{"formula": "InAlS3", "sg": "R3c", "xc": "GGA-PBEsol", "formation energy [eV/atom]": -0.81}
{"formula": "Ti3TaC4", "sg": "#221", "case": "keeping the Hf3TaC4 lattice", "xc": "r²SCAN", "Poisson's ratio (Hill average)": 0.155, "longitudinal speed of sound in a polycrystal [km/s]": 7.179, "transverse speed of sound in a polycrystal [km/s]": 4.586, "elastic Debye temperature [K]": 654.5}
{"formula": "LiTaO3", "sg": "Pnma", "case": "at 3 GPa", "xc": "PBEsol0", "theoretical band gap [eV]": 4.97, "lab value": "LiTaO3 (R3c) at ambient pressure: band gap = 4.5 eV (UV absorption edge)"}
{"formula": "TlWCl6", "sg": "#216", "xc": "GGA-PBEsol", "volume [Å³/atom]": 28.1}
{"formula": "Ga4Rh2Zr3", "sg": "#174", "xc": "r²SCAN", "density of states within about 0.2 eV of the Fermi level [states/eV per atom]": 0.368}
{"formula": "Mn3CoFe2", "sg": "#10", "case": "under an applied pressure of 8 GPa", "xc": "HSE12s", "density of states within about 0.4 eV of the Fermi level [states/eV per atom]": 0.329, "largest spin moment on one atom [μB]": 3.814}
{"formula": "ZrSnPt2Se8", "sg": "Pm", "xc": "r2SCAN+rVV10", "energy relative to the P2/m order [meV/atom]": -26.43}
{"formula": "V2CrRh5", "sg": "Imm2", "xc": "r2SCAN+rVV10", "remark": "doubtful", "volume [Å³/atom]": 13.3}
{"formula": "TaC", "sg": "#63", "xc": "TM", "formation energy [eV/atom]": -0.32, "lab value": "TaC (Fm-3m): formation enthalpy = -35 kcal/mol (298 K)"}
{"formula": "Ti5Mo3", "sg": "P4/mmm", "case": "-2.25% uniaxial strain along [001]", "xc": "MS-B86bl", "volume [Å³/atom]": 16.2}
{"formula": "Ga8Pt6Si", "sg": "#148", "xc": "PET-MAD-S 1.6 (machine-learned potential)", "volume [Å³/atom]": 16.3}
{"formula": "CoPt4Fe5", "sg": "#47", "xc": "GGA-PBEsol", "formation energy [eV/atom]": -0.16}